La5Ga3 (P4/ncc): theory against experiment

Volume
- expt.: 30.02 Å³/atom (diffraction)
- calculated, r2SCAN meta-GGA: 30.07 Å³/atom